ZrSiO4 (space group F-43m), -1.5% biaxial strain in the (110) plane by rigid-ion Morse (force field) → softest optical mode frequency at q = 0 (negative if unstable) -30.79 1/cm
ZnMgO2 (space group No. 26), +2% axial strain in the [100] direction by r2SCAN+D3(BJ) → softest optical mode frequency at q = 0 (negative if unstable) 102.8 1/cm
Ti2ZrHfO8 (space group No. 25), +1.2% axial strain in the [001] direction by MACE-MPA-0+D3(BJ) (machine-learned potential) → softest optical mode frequency at q = 0 (negative if unstable) -127.2 1/cm
Pb2CdMgO4 (space group No. 6), shear strain of +5.4% between the [001] and [010] directions by DFT-PBE → softest optical mode frequency at q = 0 (negative if unstable) 45.93 1/cm, ⟨ε_∞⟩ 4.772, n_avg (long-wavelength limit, mean over directions) 2.184
TiSn3O8 (space group Immm), -1.5% uniaxial strain along [100] by rigid-ion Morse (force field) → softest optical mode frequency at q = 0 (negative if unstable) 133.3 1/cm
CdPbSeTe (space group No. 160), -0.8% axial strain in the [0001] direction by PET-OMat-S (machine-learned potential) → softest optical mode frequency at q = 0 (negative if unstable) 45.30 1/cm
PdRuCr6N2 (space group No. 123) by SevenNet-l3i5 (machine-learned potential) → softest optical mode frequency at q = 0 (negative if unstable) -71.66 1/cm
In3NPAs (space group No. 8) by MACE-MPA-0 (machine-learned potential) → softest optical mode frequency at q = 0 (negative if unstable) 43.11 1/cm
B4 magnesium monoxide by DFT-PBE → softest optical mode frequency at q = 0 (negative if unstable) 185.9 1/cm, ⟨ε_∞⟩ 3.027; vs experiment: MgO (Fm-3m): electronic permittivity = 3 (square of refractive index)
AlGa2BN4 (space group No. 156) by MACE-MPA-0 (machine-learned potential) → softest optical mode frequency at q = 0 (negative if unstable) 99.56 1/cm
BAlAsSb (space group R3m) by PET-OMAD-S (machine-learned potential) → softest optical mode frequency at q = 0 (negative if unstable) 73.89 1/cm
GeSi3 (space group No. 156), biaxially strained by -2% in the (10-10) plane by PET-OMat-S (machine-learned potential) → softest optical mode frequency at q = 0 (negative if unstable) 82.69 1/cm
zinc-blende cadmium(II) telluride, biaxially strained by -0.75% in the (001) plane by DFT-r2SCAN → softest optical mode frequency at q = 0 (negative if unstable) 137.8 1/cm
AlB2-type ScB2 (space group P6/mmm), -1.5% uniaxial strain along [1-100], other dimensions held by DFT-PBE → softest optical mode frequency at q = 0 (negative if unstable) 418.3 1/cm
WSTe (space group R3m), -0.5% biaxial strain in the (0001) plane by optB88-vdW → softest optical mode frequency at q = 0 (negative if unstable) 147.9 1/cm
GeO2 (space group I41/amd) by DFT-PBE → softest optical mode frequency at q = 0 (negative if unstable) 180.4 1/cm, ⟨ε_∞⟩ 4.151, n_avg (long-wavelength limit, mean over directions) 2.037, linear birefringence (e-ray index minus o-ray index) 0.010; vs experiment: GeO2 (P42/mnm): electronic permittivity = 4.4 (along c); GeO2 (hexagonal, P3121): size of the birefringence = 0.04; GeO2 (quartz, P3121): refractive index = 1.735
tin(II) oxide (SnO), 2D form, +1% equibiaxial in-plane strain by DFT-PBEsol → softest optical mode frequency at q = 0 (negative if unstable) 104.4 1/cm
CdI2-type platinum(IV) selenide by DFT (LDA) → softest optical mode frequency at q = 0 (negative if unstable) 164.5 1/cm
silicon(IV) sulfide (SiS2) (space group No. 14), biaxially strained by +1.5% in the (100) plane by revPBE+D3(BJ) → softest optical mode frequency at q = 0 (negative if unstable) 91.60 1/cm
Al3InP2As2 (space group No. 156) by DFT-PBEsol → softest optical mode frequency at q = 0 (negative if unstable) 44.54 1/cm
NiAlLa2O6 (space group No. 123) by MACE-MPA-0 (machine-learned potential) → softest optical mode frequency at q = 0 (negative if unstable) 68.23 1/cm
ZrPCl (space group P3m1), +2.4% biaxial strain in the (0001) plane, other dimensions held by PBE+D3(BJ) → softest optical mode frequency at q = 0 (negative if unstable) 126.8 1/cm
Li2SbNbO6 (space group No. 83) by DFT-PBEsol → softest optical mode frequency at q = 0 (negative if unstable) -170.7 1/cm
zirconium orthogermanate (ZrGeO4) (space group No. 119), external pressure of 6 GPa by SevenNet-0+D3(BJ) (machine-learned potential) → softest optical mode frequency at q = 0 (negative if unstable) 135.2 1/cm
Cd2HgTe3 (space group I-4m2), -2.4% biaxial strain in the (001) plane by PET-OMAD-S (machine-learned potential) → softest optical mode frequency at q = 0 (negative if unstable) 22.63 1/cm
wurtzite InN (space group P63mc) by PET-MAD-S 1.6 (machine-learned potential) → softest optical mode frequency at q = 0 (negative if unstable) 87.25 1/cm
Sn8Ge7C (space group No. 216) by PET-OMat-S (machine-learned potential) → softest optical mode frequency at q = 0 (negative if unstable) 27.94 1/cm
SiGe (space group Ama2), -1% uniaxial strain along [010] by MACE-MPA-0 (machine-learned potential) → softest optical mode frequency at q = 0 (negative if unstable) 84.02 1/cm
MoSTe (space group No. 160), -1% axial strain in the [1-100] direction by PET-OMat-S+D3(BJ) (machine-learned potential) → softest optical mode frequency at q = 0 (negative if unstable) 158.2 1/cm
VHf2Y (space group No. 25) by PET-OMat-S (machine-learned potential) → softest optical mode frequency at q = 0 (negative if unstable) 44.16 1/cm
zinc germanium dinitride (ZnGeN2) (space group No. 160), biaxially strained by +1.6% in the (0001) plane by DFT (LDA) → softest optical mode frequency at q = 0 (negative if unstable) 123.3 1/cm
CdHgO2 (space group No. 160) by SevenNet-l3i5 (machine-learned potential) → softest optical mode frequency at q = 0 (negative if unstable) 31.52 1/cm